{"formula": "cubic C3 N1 Ti4", "sg": "Pm-3m", "xc": "r2SCAN", "V/N [Å³ per atom]": 9.9}
{"formula": "tetragonal Ag16 B7 Ga9 Se32", "sg": "I-4", "case": "spin-restricted", "xc": "HSE06", "V/N [Å³ per atom]": 22.4}
{"formula": "tetragonal Cu4Si (copper silicide)", "sg": "I4/m", "xc": "PBEsol", "V/N [Å³ per atom]": 11.5}
{"formula": "triclinic Sr16V12O39 (strontium vanadium oxide)", "sg": "P1", "xc": "r²SCAN+U", "V/N [Å³ per atom]": 12.5}
{"formula": "monoclinic S2 Se3 Y4", "sg": "C2/m", "xc": "r2SCAN", "V/N [Å³ per atom]": 25.6}
{"formula": "tetragonal Al2 Ge1 Mg1 N4", "sg": "I-42m", "xc": "r²SCANh", "V/N [Å³ per atom]": 11.0}
{"formula": "monoclinic Ga2V3O8 (gallium vanadium oxide)", "sg": "C2/c", "xc": "r²SCAN+U", "V/N [Å³ per atom]": 10.8}
{"formula": "tetragonal CuBe2GaS4 (copper beryllium gallium sulfide)", "sg": "I-42m", "xc": "r2SCAN", "V/N [Å³ per atom]": 16.4}
{"formula": "tetragonal Hg3ZnTe4 (mercury zinc telluride)", "sg": "I-42m", "xc": "HSE06+D3", "V/N [Å³ per atom]": 31.8}
{"formula": "cubic Ba3Bi4O12 (barium bismuth oxide)", "sg": "Im-3m", "xc": "r²SCAN+rVV10", "V/N [Å³ per atom]": 16.3}
{"formula": "monoclinic intermetallic Er3Zr2Sn4", "sg": "P21/c", "case": "spin-restricted", "xc": "r2SCAN", "V/N [Å³ per atom]": 25.3}
{"formula": "olivine-type NaErGeO4", "xc": "r2SCAN", "V/N [Å³ per atom]": 13.5}
{"formula": "rhombohedral intermetallic Fe30Pd23", "sg": "R-3", "xc": "r2SCAN", "V/N [Å³ per atom]": 13.5}
{"formula": "YAgW2O8", "sg": "C2/m", "xc": "r2SCAN", "V/N [Å³ per atom]": 12.7}
{"formula": "orthorhombic CsCaI3", "sg": "Pnma", "xc": "r²SCAN+rVV10", "V/N [Å³ per atom]": 44.7}
{"formula": "orthorhombic intermetallic BaPd3Ag2", "sg": "Cmmm", "xc": "r2SCAN", "V/N [Å³ per atom]": 20.4}
{"formula": "monoclinic In15 Se16 Te8 Y1", "sg": "Cm", "xc": "HSEsol", "V/N [Å³ per atom]": 34.5}
{"formula": "HoVO3", "sg": "Pnma", "experiment": "volume = 11.35 Å³/atom (diffraction)", "xc": "HSE06", "V/N [Å³ per atom]": 11.1}
{"formula": "monoclinic Cu2 Se2 Sn1 Te2 Zn1", "sg": "C2", "xc": "HSE06", "V/N [Å³ per atom]": 26.2}
{"formula": "Pb8ThTi7O32", "sg": "Fmm2", "xc": "HSE06", "V/N [Å³ per atom]": 12.4}
{"formula": "triclinic Nd8YCr7O24 (neodymium yttrium chromium oxide)", "sg": "P-1", "xc": "HSE06", "V/N [Å³ per atom]": 11.9}
{"formula": "cubic S3 Se1 Zn4", "sg": "P-43m", "xc": "r2SCAN", "V/N [Å³ per atom]": 20.3}
{"formula": "trigonal Au1 Sb4 Te7", "sg": "P-3m1", "xc": "r²SCAN+D4", "V/N [Å³ per atom]": 31.2}
{"formula": "orthorhombic intermetallic Sm4RhCu3", "sg": "Pmm2", "xc": "r2SCAN", "V/N [Å³ per atom]": 22.4}
{"formula": "Sc5Pt4Si6", "sg": "Immm", "xc": "r2SCAN", "V/N [Å³ per atom]": 16.6}
{"formula": "pyrochlore Hg2Ru2O7", "experiment": "volume = 12.06 Å³/atom (293 K, diffraction)", "xc": "r2SCAN", "V/N [Å³ per atom]": 12.2}
{"formula": "orthorhombic Zn2TaN3 (zinc tantalum nitride)", "sg": "Cmc21", "xc": "r²SCAN+rVV10", "V/N [Å³ per atom]": 12.5}
{"formula": "Cu16Al15SbSe16S16", "sg": "P1", "case": "no spin", "xc": "r²SCANh", "V/N [Å³ per atom]": 20.2}
{"formula": "monoclinic YPd3P2 (yttrium palladium phosphide)", "sg": "C2/m", "xc": "r2SCAN", "V/N [Å³ per atom]": 16.4}
{"formula": "monoclinic ZrTi4N6 (zirconium titanium nitride)", "sg": "C2/m", "xc": "PBEsol", "V/N [Å³ per atom]": 10.4}
{"formula": "orthorhombic Gd3TaO7 (gadolinium tantalum oxide)", "sg": "Cmcm", "xc": "r2SCAN", "V/N [Å³ per atom]": 13.5}
{"formula": "rhombohedral C1 Ge32 Ta32", "sg": "R3", "case": "spin-restricted", "xc": "r2SCAN", "V/N [Å³ per atom]": 16.5}